Calculated properties

formula  symmetry  case  theory  remark  result  experiment
hexagonal NbMoS4  P-6m2  -  PBE+D3(BJ)  -  unit-cell edge length a 3.224 Å; cell length c 11.95 Å; density 4.895 g/cm3; avg. NN distance rNN 2.431 Å; d_min(Nb–first shell) 2.449 Å; maximum first-shell bond length around niobium 2.449 Å  -
monoclinic NiWO4 (nickel(II) tungstate)  P2/c  [001] axis strained uniaxially by -2.4%  r²SCAN  -  unit-cell edge length a 4.624 Å; length of lattice vector b 5.704 Å; cell length c 4.801 Å; density 8.039 g/cm3; avg. NN distance rNN 1.875 Å; d_min(O–first shell) 1.810 Å  NiWO4 (P2/c): a = 4.6, b = 5.666, c = 4.912 Å (powder X-ray diffraction, on the paper's own axes)
tetragonal NaSbO2 (sodium metaantimonite)  P4mm  (110) in-plane biaxial strain of +1%  PBEsol  doubtful  unit-cell edge length a 3.917 Å; cell length c 3.952 Å; density 4.841 g/cm3  -
orthorhombic CoNiB  Ima2  (001) in-plane biaxial strain of +0.8%  PBEsol  -  unit-cell edge length a 4.190 Å; length of lattice vector b 4.955 Å; cell length c 4.885 Å; density 8.411 g/cm3; avg. NN distance rNN 2.100 Å; d_min(Co–first shell) 2.096 Å  -
ZnSnSb2  I-42d  -  PBE  -  unit-cell edge length a 6.386 Å; cell length c 12.84 Å; density 5.425 g/cm3; avg. NN distance rNN 2.725 Å  a = 6.273, c = 12.546 Å (chalcopyrite, 298 K), density 5.752 g/cm³ (chalcopyrite, X-ray)
rhombohedral ordered NaTa0.5Nb0.5O3  R3  (0001) in-plane biaxial strain of -1%  r²SCAN  -  unit-cell edge length a 5.426 Å; cell length c 13.80 Å; density 5.886 g/cm3; avg. NN distance rNN 1.995 Å; d_min(Na–first shell) 2.339 Å; maximum first-shell bond length around sodium 2.528 Å  -
orthorhombic AlGa2N3  Imm2  under 8 GPa pressure  r²SCAN  -  unit-cell edge length a 3.116 Å; length of lattice vector b 9.347 Å; cell length c 4.401 Å; density 5.401 g/cm3; avg. NN distance rNN 1.884 Å; average of the 4 shortest interatomic distances from the N site 1.908 Å  -
tetragonal Cs2AgGaCl6  P4/mmm  under 4 GPa pressure  PBEsol  -  unit-cell edge length a 4.922 Å; cell length c 9.915 Å; density 4.536 g/cm3; avg. NN distance rNN 2.597 Å; d_min(Ag–first shell) 2.461 Å; maximum first-shell bond length around silver 2.461 Å  -
orthorhombic Pb2RuTaO6  Pmm2  -  PBEsol  -  unit-cell edge length a 4.008 Å; length of lattice vector b 7.963 Å; cell length c 4.005 Å; density 10.29 g/cm3; avg. NN distance rNN 2.084 Å  -
tetragonal BaPbHf2O6  P4/mmm  (001) in-plane biaxial strain of -2%  LDA  -  unit-cell edge length a 4.003 Å; cell length c 8.251 Å; density 10.02 g/cm3; avg. NN distance rNN 2.179 Å; d_min(Hf–first shell) 2.001 Å; maximum first-shell bond length around hafnium 2.082 Å  -
monoclinic BiSb3Te6  Cm  (100) in-plane biaxial strain of +3%  PBE+D3(BJ)  -  unit-cell edge length a 14.81 Å; length of lattice vector b 4.386 Å; cell length c 9.961 Å; density 6.922 g/cm3; avg. NN distance rNN 2.914 Å; d_min(Sb–first shell) 2.866 Å  -
cubic TiTaRuAl  F-43m  under 2 GPa pressure  PBE  -  unit-cell edge length a 6.312 Å; density 9.428 g/cm3; avg. NN distance rNN 2.733 Å; average of the 8 shortest interatomic distances from the Al site 2.733 Å  -
trigonal In2AlP3  P3m1  -  PBEsol  -  unit-cell edge length a 4.059 Å; cell length c 9.952 Å; density 4.088 g/cm3; avg. NN distance rNN 2.450 Å  -
R8 Ge  R-3  +2.4% biaxial strain in the (0001) plane  PBE  -  unit-cell edge length a 10.26 Å; cell length c 5.886 Å; density 5.398 g/cm3; avg. NN distance rNN 2.531 Å; d_min(Ge–first shell) 2.517 Å; maximum first-shell bond length around germanium 2.578 Å  unstrained Ge (diamond cubic, Fd-3m): density 5.323 g/cm³ (293 K)
monoclinic LaTiFe4Si4  C2/m  [010] axis strained uniaxially by +1.5%  PBE  -  unit-cell edge length a 10.15 Å; length of lattice vector b 3.990 Å; cell length c 7.809 Å; density 5.910 g/cm3; avg. NN distance rNN 2.378 Å; d_min(Si–first shell) 2.196 Å  -
tetragonal ordered Si0.5Ge0.25Sn0.25  P-4m2  (110) in-plane biaxial strain of +0.5%  r²SCAN  -  unit-cell edge length a 4.084 Å; cell length c 5.829 Å; density 4.228 g/cm3; avg. NN distance rNN 2.479 Å; d_min(Sn–first shell) 2.573 Å; maximum first-shell bond length around tin 2.573 Å  -
orthorhombic ordered Ge1.5Si1.5N4  Imm2  (001) in-plane biaxial strain of -2%  PBE  -  unit-cell edge length a 5.566 Å; length of lattice vector b 5.589 Å; cell length c 8.177 Å; density 5.408 g/cm3; avg. NN distance rNN 1.854 Å; d_min(Ge–first shell) 1.854 Å  -
orthorhombic HfWSi2  Pmmm  under 3 GPa pressure  r²SCAN  -  unit-cell edge length a 3.442 Å; length of lattice vector b 3.927 Å; cell length c 4.556 Å; density 11.29 g/cm3; avg. NN distance rNN 2.611 Å; average of the 12 shortest interatomic distances from the Hf site 2.824 Å  -
tetragonal ScAg2  I4/mmm  -  PBE  -  unit-cell edge length a 3.566 Å; cell length c 8.977 Å; density 7.585 g/cm3; avg. NN distance rNN 2.930 Å; d_min(Ag–first shell) 2.930 Å; maximum first-shell bond length around silver 2.997 Å  a = 3.519, c = 8.992 Å (MoSi2 type)
rhombohedral Al6WO12  R-3  -  PBEsol  -  unit-cell edge length a 8.623 Å; cell length c 8.056 Å; density 5.163 g/cm3; avg. NN distance rNN 1.871 Å  -
BAl3As4  Amm2  -  PBEsol  -  unit-cell edge length a 3.846 Å; length of lattice vector b 7.748 Å; cell length c 11.01 Å; density 3.962 g/cm3; avg. NN distance rNN 2.276 Å; d_min(B–first shell) 2.143 Å  -
trigonal Ag2InSn  P3m1  (0001) in-plane biaxial strain of +1.6%  PBEsol  -  unit-cell edge length a 3.193 Å; cell length c 19.32 Å; density 8.746 g/cm3; avg. NN distance rNN 2.939 Å; d_min(Sn–first shell) 2.968 Å; maximum first-shell bond length around tin 3.447 Å  -
rhombohedral ordered ZnSn0.5Ge0.5O3  R3  (0001) in-plane biaxial strain of +2.25%  r²SCAN  -  unit-cell edge length a 5.274 Å; cell length c 13.66 Å; density 6.332 g/cm3; avg. NN distance rNN 1.966 Å; d_min(Sn–first shell) 2.062 Å; maximum first-shell bond length around tin 2.119 Å  -
MoCrB8  C2/m  at 3 GPa  PBE  -  unit-cell edge length a 7.441 Å; length of lattice vector b 2.898 Å; cell length c 7.419 Å; density 4.919 g/cm3; avg. NN distance rNN 1.826 Å; d_min(Mo–first shell) 2.171 Å  -
trigonal ordered Zr0.5Ti0.5SeS  P3m1  (0001) in-plane biaxial strain of -0.5%  PBE+D3(BJ)  -  unit-cell edge length a 3.538 Å; cell length c 23.19 Å; density 4.773 g/cm3; avg. NN distance rNN 2.548 Å; d_min(Zr–first shell) 2.537 Å; maximum first-shell bond length around zirconium 2.655 Å  -
tetragonal K2CdMnF6  P4/mmm  -  PBE+U  -  unit-cell edge length a 4.378 Å; cell length c 8.719 Å  -
rhombohedral ordered GeS0.5Se0.5  R-3m  -  PBE  -  unit-cell edge length a 3.925 Å; cell length c 19.21 Å; density 4.980 g/cm3; avg. NN distance rNN 2.756 Å  -
tetragonal NbWO5  I4mm  under 8 GPa pressure  PBE  -  unit-cell edge length a 5.250 Å; cell length c 8.926 Å; density 4.816 g/cm3; avg. NN distance rNN 1.851 Å; d_min(Nb–first shell) 1.870 Å; maximum first-shell bond length around niobium 1.925 Å  -
hexagonal SbTaSe4  P-6m2  (0001) in-plane biaxial strain of -2%  PBE+D3(BJ)  -  unit-cell edge length a 3.451 Å; cell length c 13.13 Å; density 7.587 g/cm3; avg. NN distance rNN 2.685 Å; d_min(Se–first shell) 2.602 Å; maximum first-shell bond length around selenium 2.768 Å  -
hexagonal SnSSe  P63mc  -  r2SCAN+D3(BJ)  -  unit-cell edge length a 3.743 Å; cell length c 12.13 Å; density 5.184 g/cm3; avg. NN distance rNN 2.628 Å  -
rhombohedral ScBi2FeO6  R3  (0001) in-plane biaxial strain of -0.5%  PBE  -  unit-cell edge length a 5.687 Å; cell length c 14.45 Å; density 7.566 g/cm3; avg. NN distance rNN 2.070 Å; d_min(Fe–first shell) 1.977 Å; maximum first-shell bond length around iron 2.192 Å  -
β-SnS  Cmcm  -1.5% biaxial strain in the (100) plane  PBEsol  -  unit-cell edge length a 4.077 Å; length of lattice vector b 11.11 Å; cell length c 3.974 Å; density 5.562 g/cm3; avg. NN distance rNN 2.583 Å; d_min(Sn–first shell) 2.583 Å  unstrained SnS (herzenbergite, GeS type, Pnma): density 5.197 g/cm³ (298 K, X-ray diffraction)